DFT results

| Formula | Space group | Case | lab value | Theory | Remark | Energy of formation [eV/atom] |
|---|---|---|---|---|---|---|
| (MoxNb1−x)2C (x = 0.738) | P-31m | random mixed crystal | - | r2SCAN | - | -0.26 |
| HfxPt1−xSe2 (x = 0.762) | P-3m1 | random mixed crystal | - | r2SCAN+rVV10 | - | -1.24 |
| HfxZr1−xN (x = 0.233) | Fm-3m | random mixed crystal | - | r2SCAN | - | -1.93 |
| Hg2BeTe3 | Cmc21 | - | - | r2SCAN+rVV10 | - | -0.25 |
| Ti2Al0.75In0.25C | P63/mmc | random mixed crystal | - | r2SCAN | - | -0.79 |
| Cu2ZnSn0.625Ge0.375S4 | I-4 | random mixed crystal | - | r2SCAN | - | -0.57 |
| GexPb1−xTe (x = 0.943) | R3m | random mixed crystal | - | r2SCAN+rVV10 | - | -0.06 |
| HfNbC2 | R-3m | - | - | r2SCAN | - | -0.88 |
| SrHfxZr1−xO3 (x = 0.625) | I4/mcm | random mixed crystal | - | r2SCAN | The cell didn't keep the structure that is given, since the atoms of one kind of site moved 0.35 Å together, so its values are those of a distorted form | -3.62 |
| VTe4 | P4/mcc | - | - | r2SCAN+rVV10 | - | -0.24 |
| Ag2PtBr8 | C2/m | - | - | r2SCAN+rVV10 | - | -0.26 |
| Hg2CdS3 | Cc | - | - | r2SCAN+rVV10 | - | -0.39 |
| NiIr3O6 | P2/m | - | - | r2SCAN | - | -0.80 |
| Nb7Se12 | C2/m | - | - | r2SCAN+rVV10 | - | -1.03 |
| Fe3O2(BO3) | P2/m | - | - | r2SCAN+U | - | -1.91 |
| Lu2Si2O7 | C2/m | - | - | r2SCAN | - | -3.48 |
| FexZn1−xTa2O6 (x = 0.75) | P42/mnm | random mixed crystal | - | r2SCAN+U | - | -2.87 |
| Al0.25Pd0.75F3 | R-3c | random alloy | - | r2SCAN | - | -2.04 |
| Cs3Pr2PmS6 | C2/m | - | - | r2SCAN+rVV10 | - | -2.13 |
| Zr5Ga2C3 | R-3m | - | - | r2SCAN | - | -0.88 |
| Ba4CaS5 | R-3m | - | - | r2SCAN+rVV10 | - | -2.42 |
| Ba3Ta2S7 | Cmmm | - | - | r2SCAN+rVV10 | - | -1.80 |
| YbSe2 | P4/nmm | - | - | r2SCAN | - | -1.57 |
| RhPBr2 | P3m1 | - | - | r2SCAN+rVV10 | - | -0.65 |
| GdSbBr6 | C2 | - | - | r2SCAN+rVV10 | - | -1.37 |
| monoclinic WO3 | P21/c | - | formation enthalpy = -842.9 kJ/mol | r2SCAN | - | -2.31 |
| SrGaAl3O7 | C2/c | random alloy | - | r2SCAN | - | -3.06 |
| δ-WN | P-6m2 | - | formation enthalpy = -24.5 kJ/mol, or -0.127 eV/atom (δ, WC-type, 298 K) | r2SCAN | - | -0.15 |
| FePdTeO6 | P42nm | - | - | r2SCAN | - | -1.04 |
| Ta2Ni0.5Si0.5 | I4/mcm | random mixed crystal | - | r2SCAN | - | -0.47 |
| Y6WO12 | R-3 | - | formation enthalpy = -6694 kJ/mol | r2SCAN | - | -3.63 |
| KHICl | Pm | - | - | r2SCAN+rVV10 | - | -1.12 |